DFT results

Within r2SCAN, a 2D form of Cd1 Ge1 I6 (biaxially strained in plane by +1.6%) is found to have a computed direct gap E_g,dir of 0.733 eV.
Within PBE0, SnSi7 (space group P-43m) is found to have a computed direct gap E_g,dir of 1.430 eV.
Within B3LYP, Ga1 In1 Se1 Te1 (space group R3m, #160) (remark: doubtful: the step to a band edge, which was taken from another method's bands, may not hold here) is found to have a computed direct gap E_g,dir of 0.472 eV.
B1 C2 N1 (space group P222_1, #17) (uniaxial strain ε = +2% along [001]) was studied in HSE06@PBE, where its computed direct gap E_g,dir equals 3.515 eV.
Within revTPSS, Li2BiNbO6 (space group R3) (-0.5% biaxial strain in the (0001) plane) is found to have a computed direct gap E_g,dir of 1.828 eV.
cubic perovskite CaTiO3 was studied in vdW-DF-cx, where its computed direct gap E_g,dir equals 2.306 eV. In experiments on CaTiO3 (orthorhombic perovskite, Pnma), the smallest direct gap is 3.5 eV (Gamma-Gamma, approximate).
Ba2 O6 Sn1 Zr1 (space group P4/mmm, #123) was studied in PBE0@PBE, where its computed direct gap E_g,dir equals 4.590 eV. Experimentally, BaZr0.5Sn0.5O3 (alloy, Pm-3m) has a band gap of 4.2 eV (UV-vis diffuse reflectance at room temperature).
Within PBEsol, O3 Sn1 Zn1 (space group Ibam, #72) is found to have a computed direct gap E_g,dir of 1.379 eV. Measurements on O3 Sn1 Zn1 (R-3) find a band gap of 3.7 eV (powder, optical absorption).
Nb2 O5 (space group Pmmn, #59) was studied in HSE06, where its computed direct gap E_g,dir equals 4.020 eV. Experimentally, Nb2 O5 (orthorhombic, Pbam) has a band gap of 3.5 eV.
Within r2SCAN, GaB2N2P (space group P3m1) (on the lattice of AlB2N2P) is found to have a computed direct gap E_g,dir of 1.532 eV.
Within PBEsol, Ba1 O6 Pb1 Ti2 (space group P4/mmm, #123) (-2.25% (001) biaxial strain, out-of-plane dimension fixed) is found to have a computed direct gap E_g,dir of 1.964 eV.
Within HSE06@PBE, a 2D form of Ga3 S1 Se2 is found to have a computed direct gap E_g,dir of 2.880 eV.
N2 Si1 Zn1 (space group P3m1, #156) (pressurized to 9 GPa) was studied in r2SCAN0, where its computed direct gap E_g,dir equals 3.117 eV.
BaSrHf2O6 (space group P4/mmm) (at 5 GPa) was studied in PBE, where its computed direct gap E_g,dir equals 3.897 eV.
Within PBE, O2 Si1 (space group P6_222, #180) (biaxially strained by +1.5% in the (11-20) plane) is found to have a computed direct gap E_g,dir of 5.499 eV. Measurements on unstrained O2 Si1 (P42/mnm) find an optical gap of 8.75 eV (single crystal, 290 K, optical absorption threshold).
Within PBE, Mg1 O4 W1 (space group I4_1/amd, #141) is found to have a computed direct gap E_g,dir of 4.506 eV. When Mg1 O4 W1 (wolframite, monoclinic, P2/c) is measured, the band gap is 4.06 eV.
Within PBEsol, Y4Ga3BN8 (space group Pm) (on the lattice of In4Ga3BN8) is found to have a computed direct gap E_g,dir of 1.132 eV.
LuAlTa2O8 (space group P2) (on the lattice of LuScTa2O8) was studied in r2SCAN0, where its computed direct gap E_g,dir equals 6.423 eV.
Within LDA, Na5 Rb1 S6 (space group Amm2, #38) (biaxially strained by -1.5% in the (010) plane) is found to have a computed direct gap E_g,dir of 1.541 eV.
Within HSE06@PBE, Bi1 Ge2 Sb3 Te8 (space group Pm, #6) (remark: doubtful: the step to a band edge, which was taken from another method's bands, may not hold here) is found to have a computed direct gap E_g,dir of 0.475 eV.
Within GW (G₀W₀@PBEsol), Ge2 Sb1 Sc1 Se5 (space group P3m1, #156) is found to have a computed direct gap E_g,dir of 0.914 eV.
O6 Sn1 Sr2 Ti1 (space group I4/m, #87) (biaxially strained by +2.4% in the (001) plane) was studied in r2SCAN, where its computed direct gap E_g,dir equals 3.087 eV.
Within HSE06+D3(BJ)-ATM+SOC, AlSb (space group F-43m) is found to have a computed direct gap E_g,dir of 2.088 eV. Measurements on it find a smallest direct gap of 2.2 eV.
h-BN (space group P63/mmc) (-0.75% biaxial strain in the (0001) plane) was studied in HSE06@PBE, where its computed direct gap E_g,dir equals 4.876 eV. In the lab, BN (hexagonal layered, P63/mmc) shows a smallest direct gap of 6.36 eV (film, 300 K, photocurrent excitation spectroscopy).